DFT results

Ba2OBr2 in Cmmm by DFT (LDA) → calculated E_g^dir 3.198 eV
Sn2BiTaO6 in Amm2, no. 38 by DFT-r2SCAN → calculated energy gap 2.7 eV
InSc3O6 in Pm, no. 6 by DFT-PBE → calculated energy gap 2.7 eV
orthorhombic tridymite (SiO2) in C222_1, no. 20, (001) in-plane biaxial strain of +2.4% by HSE06@PBE → calculated E_g^dir 7.242 eV [experiment: unstrained SiO2 (P42/mnm): optical gap 8.75 eV (single crystal, 290 K, optical absorption threshold)]
WMoO6 in Cmm2, no. 35, +1% axial strain in the [100] direction by MACE-MPA-0 (machine-learned potential) → volume per atom 15 Å3/atom
wurtzite GaP in P63mc by GW (G₀W₀@PBE) → calculated E_g^dir 2.050 eV [experiment: GaP (P63mc): band gap 2.19 eV (nanostructure, film, 10 K, photoluminescence excitation)]
Sc3InN4 in Cmmm, no. 65 by PET-MAD-S 1.6+D3(BJ) (machine-learned potential) → volume per atom 12 Å3/atom
SrPbSc4O8 in Amm2, no. 38 by MACE-MPA-0 (machine-learned potential) → bulk elastic modulus 129 GPa